Simulation summary

We ran DFT (r2SCAN) on AuTaS2 (P-6m2, no. 187) (remark: without LO-TO splitting) and found that its highest Γ-point phonon frequency is 460 cm⁻¹.

We ran r2SCAN+rVV10 on NH4AgWS4 (I-4, no. 82) (remark: has imaginary modes; without LO-TO splitting) and found that its highest Γ-point phonon frequency is 3363 cm⁻¹.

We ran DFT (r2SCAN) on CaTi2F10 (C2, no. 5) (remark: has imaginary modes; without LO-TO splitting) and found that its highest Γ-point phonon frequency is 721 cm⁻¹.

We ran DFT (r2SCAN) on Mg2GeS4 (I-42m, no. 121) (remark: without LO-TO splitting) and found that its highest Γ-point phonon frequency is 399 cm⁻¹.

We ran r2SCAN+U on Cr(SO4)F (C2/c) (remark: without LO-TO splitting) and found that its highest Γ-point phonon frequency is 1204 cm⁻¹.

We ran DFT (r2SCAN) on Bi6TiO8(PO4)2 (C2, no. 5) (remark: without LO-TO splitting) and found that its highest Γ-point phonon frequency is 1104 cm⁻¹.

We ran DFT (r2SCAN) on CaMnOSe (Cmc21, no. 36) (remark: without LO-TO splitting) and found that its highest Γ-point phonon frequency is 528 cm⁻¹.

When CsTl2Sb2Cl9 (P-3m1, no. 164) is calculated with r2SCAN+rVV10 (remark: has imaginary modes; without LO-TO splitting), the highest Γ-point phonon frequency is 305 cm⁻¹.

We ran DFT (r2SCAN) on GeSi3 (P-4m2) (remark: without LO-TO splitting) and found that its highest Γ-point phonon frequency is 495 cm⁻¹. As measured, Si0.75Ge0.25 (diamond-type random alloy, Fd-3m) has a highest zone-centre phonon of 502 cm⁻¹ (film, 300 K, Raman scattering).

When SrAgO2 (C2/m, no. 12) is calculated with DFT (r2SCAN) (remark: without LO-TO splitting), the highest Γ-point phonon frequency is 515 cm⁻¹.

We ran DFT (r2SCAN) on Ge5Si11 (Cm, no. 8) (remark: without LO-TO splitting) and found that its highest Γ-point phonon frequency is 501 cm⁻¹.

We ran DFT (r2SCAN) on Mg2ScCr3Se8 (R-3m, no. 166) (remark: without LO-TO splitting) and found that its highest Γ-point phonon frequency is 296 cm⁻¹.

When Ba2GeSe2S2 (P21/m, no. 11) is calculated with r2SCAN+rVV10 (remark: has imaginary modes; without LO-TO splitting), the highest Γ-point phonon frequency is 385 cm⁻¹.

We ran r2SCAN+U on FeCr2TiO6 (P1, no. 1) (remark: without LO-TO splitting) and found that its highest Γ-point phonon frequency is 676 cm⁻¹.

We ran DFT (r2SCAN) on Ba6Co2ON6 (R-3) (remark: has imaginary modes; without LO-TO splitting) and found that its highest Γ-point phonon frequency is 756 cm⁻¹.

When Gd3OsO7 (Amm2, no. 38) is calculated with DFT (r2SCAN) (remark: without LO-TO splitting), the highest Γ-point phonon frequency is 842 cm⁻¹.

When TlFeBr4 (Pnna) is calculated with r2SCAN+U+rVV10 (remark: without LO-TO splitting), the highest Γ-point phonon frequency is 300 cm⁻¹.

We ran r2SCAN+rVV10 on CuAlCr4Te8 (F-43m) (remark: without LO-TO splitting) and found that its highest Γ-point phonon frequency is 304 cm⁻¹.

When Cs2HPO4·2H2O (P21/c, no. 14) is calculated with DFT (r2SCAN) (remark: without LO-TO splitting), the highest Γ-point phonon frequency is 3451 cm⁻¹.

We ran r2SCAN+rVV10 on CsGeTaS5 (P-1, no. 2) (remark: has imaginary modes; without LO-TO splitting) and found that its highest Γ-point phonon frequency is 429 cm⁻¹.

When Zn2TeF8 (C2/m) is calculated with DFT (r2SCAN) (remark: has imaginary modes; without LO-TO splitting), the highest Γ-point phonon frequency is 557 cm⁻¹.

We ran DFT (r2SCAN) on Sn3(P2O7)2 (P21/c) (remark: without LO-TO splitting) and found that its highest Γ-point phonon frequency is 1183 cm⁻¹.

When Ca2HfRuO6 (P21/c, no. 14) is calculated with DFT (r2SCAN) (remark: has imaginary modes; without LO-TO splitting), the highest Γ-point phonon frequency is 784 cm⁻¹.

We ran DFT (r2SCAN) on monoclinic silver monoxide (remark: without LO-TO splitting) and found that its highest Γ-point phonon frequency is 543 cm⁻¹.